Calculations on tetragonal LiInO2 [P4/mmm] with vdW-DF2 yield a lowest zone-center optical phonon frequency (negative if imaginary) of -422.6 cm^-1.

Calculations on monoclinic WAsI [Pm] ((001) biaxial strain, ε∥ = -4.5%, ε⊥ = 0) with vdW-DF-C09 yield a density of states within about 0.4 eV of the Fermi energy of 0.473 states/eV per atom, a ΔE vs. the undeformed cell of 63.12 meV atom⁻¹ and an average in-plane stress (tensile positive) of -11.14 GPa.

Calculations on orthorhombic Ba2BiTaO6 [Amm2] (relaxed from orthorhombic Amm2) with MACE-MPA-0+D3(BJ) (machine-learned potential) (remark: without LO-TO splitting) yield a highest phonon wavenumber at q = 0 (without LO–TO splitting) of 753 cm^-1.

Calculations on tetragonal ScTaO4 [P-4m2] (at 5 GPa) with PET-OMat-S (machine-learned potential) yield a volume per atom of 10.5 Å³ per atom.

Calculations on trigonal InAl2Sb3 [P3m1] (at 1.5 GPa) with MACE-MPA-0+D3(BJ) (machine-learned potential) yield a volume per atom of 29.9 Å³ per atom.

With PBEsol, we obtain for KAlSiO4 [P31c] (-3% biaxial strain in the (0001) plane, other dimensions held) (remark: without LO-TO splitting) a highest phonon wavenumber at q = 0 (without LO–TO splitting) of 1117 cm^-1.

Calculations on hexagonal YAgO2 [P-6m2] (relaxed from P3m1) with WC yield a volume per atom of 15.7 Å³ per atom.

Calculations on Rb2AgInCl6 double perovskite with mBJ yield a calculated minimum vertical band gap of 2.451 eV.

With SCAN, we obtain for rhombohedral Hf4MoN5 [R-3m] (remark: doubtful: it includes the strain energy of another functional's geometry) a formation energy of -1.61 eV/atom.

Calculations on orthorhombic HgGa2S4 [Ama2] with PW91 yield a directional harmonic mean hole mass ⟨1/mh*⟩⁻¹ of 0.472 m0.

Calculations on trigonal SnSiO4 [P321] with SevenNet-0 (machine-learned potential) yield a formation energy of -2.06 eV/atom.

With PBE0@PBE, we obtain for tetragonal InGaY2N4 [P-42m] (+0.75% equibiaxial strain in (100)) a calculated electronic band gap of 2.22 eV.

With r²SCAN, we obtain for RuVCN [P63mc] a density ρ of 7.726 g cm⁻³, a mean NN distance of 1.993 Å, an a-axis lattice constant of 2.829 Å, a lattice constant c of 11.04 Å and a V-site bond length averaged over the 6 nearest neighbours of 2.069 Å.

With PET-MAD-S 1.6 (machine-learned potential), we obtain for rhombohedral GaAl3O6 [R3] (+3% uniaxial deformation along [0001]) a ΔE vs. the undeformed cell of 9.637 meV atom⁻¹ and a uniaxial tensile stress (negative in compression) of 11.59 GPa.

Calculations on monoclinic Cd4SeTe3 [Cm] (-1.2% equibiaxial strain in (100)) with PET-OMat-S (machine-learned potential) yield a volume per atom of 34.2 Å³ per atom.

With PBEsol, we obtain for GeSnO4 [P63mc] a volume per atom of 24.6 Å³ per atom.

With LDA, we obtain for orthorhombic K2NiAs2 [Cmcm] (+2.4% equibiaxial strain in (100)) a longest K bond length in the first coordination shell of 4.048 Å and a lattice strain perpendicular to the (100) planes of -1.354 %.

With PBE, we obtain for rhombohedral SnSiGe2 [R3m] (+1.6% equibiaxial strain in (0001)) a volume per atom of 26.5 Å³ per atom.

With r²SCAN, we obtain for NiTi2 [Fm-3m] a volume per atom of 16.4 Å³ per atom. Experimentally, NiTi2 (Fd-3m) has a volume of 14.94 Å³/atom (diffraction).

Calculations on rhombohedral IrAg [R-3m] with LDA yield a calculated electronic band gap of 0.00 eV.

With vdW-DF-C09, we obtain for rhombohedral Pb3AsPO8 [R3m] a calculated electronic band gap of 3.06 eV.

Calculations on tetragonal Al4SbAs2P [P-42m] (same cell size and shape as Ga4SbAs2P) with LDA yield a directional harmonic mean hole mass ⟨1/mh*⟩⁻¹ of 0.239 m0.

With PBEsol, we obtain for Ta3VW2N6 [Pmm2] (+1.5% biaxial strain in the (001) plane) a density of states within about 0.4 eV of the Fermi energy of 0.350 states/eV per atom, a ΔE vs. the undeformed cell of 11.27 meV atom⁻¹ and an average in-plane stress (tensile positive) of 11.80 GPa.

Calculations on GeSiO4 [Cmmm] (-1% uniaxial strain along [001]) with PBEsol (remark: without LO-TO splitting) yield a highest phonon wavenumber at q = 0 (without LO–TO splitting) of 882 cm^-1.